Calculated properties

When HfW₂TiO₈ (Cmmm, #65) is calculated with PBEsol, the density of states N(E) averaged over approximately E_F ± 0.4 eV is 0.407 states/eV per atom, the Hill shear modulus is 107.0 GPa, the VRH-averaged elastic modulus E is 282.5 GPa, the VRH Poisson's ratio is 0.321, the aggregate compressional wave velocity V_P is 6.760 km s⁻¹ and the S-wave velocity of the polycrystalline material is 3.473 km s⁻¹.
Experiment gives ZnO (P63mc) a volume of 11.90 Å³/atom (293 K, diffraction). We ran rigid-ion Morse (force field) on rocksalt ZnO (Fm3̄m, #225) and found that its volume is 9.1 Å^3/atom.
We ran LDA on the (010) surface of FeB-type TiSi (Pnma) (3.6 Å film) and found that its mean nearest-neighbour (NN) spacing is 2.455 Å, its slab thickness between the outermost nuclei is 2.082 Å and its shortest interatomic distance is 2.370 Å.
When a neutral Nb interstitial in NbMoGe4 (Pmc21) (24-atom cell, from the pure elements) is calculated with PBE (remark: doubtful: it includes the strain energy of another functional's geometry), the ΔE_f is 4.61 eV.